Calculated properties

Formula	Symmetry	System	Method	Remark	Result	measured
Sc2Te3 (scandium(III) telluride)	C2/c	-	r2SCAN	-	cell volume per atom 30.3 Å^3/atom	Sc2Te3 (Fddd): volume = 29.41 Å³/atom (298 K, diffraction)
Cd3Se2S	Cc	(13-3) surface	r2SCAN+rVV10	-	specific surface energy 0.51 J m-2	-
RbClO4	P6222	-	r2SCAN+rVV10	-	total magnetic moment per atom 0.00 μ_B/atom	-
TeS	P3121	(10-11) surface	r2SCAN+rVV10	-	specific surface energy 0.22 J m-2	-
Mg2TiO3	P-6m2	(10-10)-oriented surface	r2SCAN	may be polar	specific surface energy 1.79 J m-2	-
Zr5Sn2N4	P-3m1	-	r2SCAN	-	cell volume per atom 15.7 Å^3/atom	-
Sr3P2O	P4/mbm	-	r2SCAN+rVV10	-	formation enthalpy -1.83 eV per atom	-
Cs12HfSiTe2F16	Cmmm	-	r2SCAN+rVV10	-	shear modulus 10 GPa; Young's modulus 25 GPa	-
UB6O12	R-3	-	r2SCAN	-	cell volume per atom 16.8 Å^3/atom	-
Ba2CuRuO6	P4/mmm	-	r2SCAN	-	ρ 6.77 g/cm³; energy relative to competing phases 68 meV/atom; cohesive energy per atom 4.98 eV per atom; DOS at EF 0.48 per eV per atom	-
2H-strontium nickelate	-	(10-10)-oriented surface, spin-unpolarized	r2SCAN	-	E_vac − E_VBM 4.45 eV	-
Bi13Te12Se4Cl8	R-3m	-	rev-vdW-DF2	-	cell volume per atom 32.5 Å^3/atom	-